DFT results

DFT-PBEsol predicts that FePd [I41/amd] (+1% biaxial strain in the (001) plane, other dimensions held) has a net magnetization of 1.64 μB per atom. In the lab, unstrained Fe0.5Pd0.5 (alloy, Fm-3m) shows a saturation moment per atom of 1.586 μB.
DD-r2SCANH+SOC predicts that Zn3MgTe2SSe [Amm2] has a calculated band-gap energy of 2.24 eV.
DFT-HSE06 gives AuAg3Se2 [R-3c] a calculated direct band gap of 1.418 eV. Measurements on AuAg3Se2 (I4132) find a band gap of 0.9 eV (powder, diffuse reflectance).
DFT-HSE06 predicts that Sc2ZnCdSn2 [Amm2] has a V/N of 21.3 Å³ per atom.
SOGGA11 predicts that CdAu2Sr [R-3m] has a calculated band-gap energy of 0.00 eV.
HSE12s predicts that HfGe [Fm-3m] has a density of electronic states g(E) within roughly 0.2 eV on either side of the Fermi level of 0.196 states/eV per atom and a mean Fermi speed of 6.539 10⁵ m/s.
DFT-PBEsol predicts that Ti2TaCu [P4/mmm] has a calculated density of 9.123 g/cm^3, an average nearest-neighbor distance ⟨dNN⟩ of 2.705 Å, a lattice parameter a of 3.156 Å, a c of 6.217 Å and a ⟨d⟩ from the Cu site to its 14 NNs of 2.883 Å.
PET-MAD-S 1.6 (machine-learned potential) predicts that InAlSe3 [Cc] has a frequency of the lowest Γ-point optical mode (negative values denote imaginary frequencies) of 49.13 cm⁻¹.
DFT-r2SCAN predicts that MgSrSb [I4/mmm] (at 8 GPa) has a lattice parameter a of 4.398 Å, a c of 15.94 Å, a calculated density of 5.033 g/cm^3, an average nearest-neighbor distance ⟨dNN⟩ of 3.045 Å, a shortest bond length from Sb to its first coordination sphere of 2.972 Å and a longest Sb–neighbour distance in the first coordination sphere of 3.262 Å.
DFT-r2SCAN predicts that Ga2PBi [P-4m2] (remark: without LO-TO splitting) has a highest-frequency Γ mode without LO–TO splitting of 311 cm⁻¹.
SevenNet-l3i5 (machine-learned potential) predicts that Bi2MgF8 [C2/m] has a frequency of the lowest Γ-point optical mode (negative values denote imaginary frequencies) of 72.15 cm⁻¹.
DFT-r2SCAN gives CaSi2Al2 [P4/nmm] (on the lattice of CaGa2Al2) a calculated band-gap energy of 0.00 eV. Measurements on unstrained CaSi2Al2 (CaSi2Al2 type, P-3m1) find a band gap of 0 eV (a metal, no gap).
CHGNet 0.3.0 (machine-learned potential) predicts that CrBaF6 [R-3m] (at 8 GPa) has a V/N of 13.0 Å³ per atom. Measurements on CrBaF6 (R-3m) at ambient pressure find a volume of 13.83 Å³/atom (diffraction).
DFT (LDA) gives Mo5TiSi4 [P4/mmm] (remark: doubtful: it includes the strain energy of another functional's geometry) a formation energy per atom of -0.19 eV atom⁻¹.
optB88-vdW predicts that PbO (plumbous oxide) [P6_3/mmc] has a calculated band-gap energy of 0.00 eV. In the lab, PbO (α, P4/nmm) shows a band gap of 1.96 eV (direct).
PET-OMat-S+D3(BJ) (machine-learned potential) gives PtSn2S3Se3 [P3m1] (-1.2% uniaxial strain along [0001]) an energy relative to the unstrained structure of 0.260 meV/atom and a longitudinal stress in uniaxial tension (+) or compression (−) of -0.316 GPa.
DFT-r2SCAN predicts that YPdAg4 [R3m] has a calculated band-gap energy of 0.00 eV.
DFT-HSE06 predicts that KAlSbH [R3m] (+1% biaxial strain in the (0001) plane) has a calculated direct band gap of 2.532 eV.
r2SCAN+rVV10 predicts that Hf3TeS2H3Br3 [Cm] (remark: doubtful) has an electron effective mass m* of 0.69 m₀.
DFT-PBEsol gives Ru2TbB2 [I4/mmm] (-1.5% uniaxial strain along [110], other dimensions held) an average nearest-neighbor distance ⟨dNN⟩ of 2.294 Å, a shortest bond length from Tb to its first coordination sphere of 2.999 Å and a longest Tb–neighbour distance in the first coordination sphere of 3.175 Å.
DFT-r2SCAN predicts that AgAuZr6 [Pm-3] has a density of electronic states g(E) within roughly 0.2 eV on either side of the Fermi level of 1.114 states/eV per atom.
DFT-PBEsol predicts that Ca2PI [R3m] has a second-order elastic constant C13 of 15.41 GPa, a second-order elastic constant C33 of 65.73 GPa, a second-order elastic constant C44 of 6.90 GPa, a Poisson's ratio from the Hill-averaged bulk and shear moduli of 0.313, a longitudinal wave velocity of the polycrystalline aggregate of 4.006 km s⁻¹ and a transverse elastic wave velocity in the polycrystal of 2.090 km s⁻¹.
DFT-HSE06 gives BaMg2O3 [Immm] a calculated band-gap energy of 4.75 eV.
DFT-r2SCAN gives ordered Cd0.5Zn0.5Se [P-4m2] (-1% biaxial strain in the (001) plane) a calculated band-gap energy of 1.29 eV. When unstrained Cd0.5Zn0.5Se (alloy, F-43m) is measured, the band gap is 2.1 eV (experimental value quoted from Adachi's 2009 compilation).
AM05 predicts that Ti4CuAg [P4/mmm] has a density of electronic states g(E) within roughly 0.2 eV on either side of the Fermi level of 0.647 states/eV per atom.
DFT-r2SCAN predicts that ZnS (zinc monosulfide) [P3m1] (+2% biaxial strain in the (10-10) plane) has a calculated direct band gap of 2.481 eV. In the lab, unstrained ZnS (zincblende, F-43m) shows a band gap of 3.68 eV (300 K).
DFT-r2SCAN gives ordered In0.8Ga0.2Sb [Imm2] (remark: without LO-TO splitting) a highest-frequency Γ mode without LO–TO splitting of 202 cm⁻¹.
B3PW91 predicts that BiIr2Zr2Sb [P-4m2] has a calculated band-gap energy of 1.96 eV.
DFT-r2SCAN predicts that ThAg2K2S4 [C2/m] has an electron effective mass m* of 0.61 m₀.
MACE-MPA-0 (machine-learned potential) predicts that Co3Ge2 [R-3m] (remark: without LO-TO splitting) has a highest-frequency Γ mode without LO–TO splitting of 310 cm⁻¹.
DFT-r2SCAN gives SnPbS2 [R-3m] a lattice parameter a of 4.169 Å, a c of 20.43 Å, a calculated density of 6.319 g/cm^3, an average nearest-neighbor distance ⟨dNN⟩ of 2.932 Å, a shortest bond length from Sn to its first coordination sphere of 2.915 Å and a longest Sn–neighbour distance in the first coordination sphere of 2.915 Å. Experimentally, SnPbS2 (teallite, Pnma) has a density of 6.501 g/cm³.
PBEsol+DMFT gives AlGa2PdPt2Ti3 [Amm2] a calculated band-gap energy of 0.00 eV.